Within r2SCAN, Mo3Pb (Pm-3n) (on the lattice of Mo3Sn) is found to have a density of states within about 0.2 eV of the Fermi energy of 0.590 states/eV per atom.

Within r2SCAN+D3(BJ), HfV3S3Se5 (Pm) (on the lattice of HfPt3S3Se5) is found to have a total magnetic moment per atom of 0.28 μ_B/atom.

Within HSE06, GaAl₃As₂P₂ (P3m1, No. 156) (remark: without LO-TO splitting) is found to have a highest optical phonon frequency at Γ of 448 cm-1.

Within HISS, SrNbNO₂ (I4cm, No. 108) is found to have a volume per atom of 13.2 Å³ per atom.

Zr₂TiAuN (P4/mmm, No. 123) was studied in PBEsol, where its D_calc equals 9.159 g/cm^3, its ⟨d_NN⟩ equals 2.303 Å, its a equals 4.432 Å, its c-axis length equals 4.074 Å and its average distance from the Ti site to its 2 nearest neighbors equals 2.037 Å.

Within MACE-MPA-0 (machine-learned potential), Ga₂AlAs₂Sb₅ (R3m, No. 160) is found to have a bulk elastic modulus of 38 GPa.

TiMo₃S₄Te₄ (P3m1, No. 156) (-1% strain applied along the [11-20] axis) was studied in rVV10, where its softest optical mode frequency at q = 0 (negative if unstable) equals 14.11 cm-1.

InSiP (R3m, No. 160) was studied in r2SCAN, where its hole effective mass m_h* harmonically averaged over directions equals 0.240 mₑ.

Within PET-MAD-S 1.6 (machine-learned potential), InAlB2Sb3P (Pmm2) is found to have a bulk elastic modulus of 71 GPa.

Within PBEsol, BaNiO3 (P63mc) (+2.4% uniaxial strain along [1-100]) is found to have a softest optical mode frequency at q = 0 (negative if unstable) of 45.26 cm-1.

rhombohedral Al4C3 (R-3m) was studied in PBEsol (remark: without LO-TO splitting), where its highest optical phonon frequency at Γ equals 857 cm-1. As measured, Al4C3 (R-3m) has a highest zone-centre phonon of 864 cm⁻¹ (the highest of six Raman-active modes, at room temperature, by Raman spectroscopy, on a powder).

YLu2F3Br6 (C2/m) (+0.5% uniaxial strain along [001]) was studied in rVV10, where its softest optical mode frequency at q = 0 (negative if unstable) equals 39.91 cm-1.